First-principles data

wurtzite CdSe [P63mc], -0.75% biaxial strain in the (0001) plane by DFT-PBE => average volume per atom 29.5 A^3/atom; vs measured: unstrained CdSe (P63mc): volume = 28.05 Å³/atom (diffraction)
fluorite-type cobalt disilicide [Fm-3m], -1.5% strain applied along the [110] axis by DFT (LDA) => average volume per atom 12.2 A^3/atom; vs measured: unstrained CoSi2 (Fm-3m): volume = 12.87 Å³/atom (diffraction)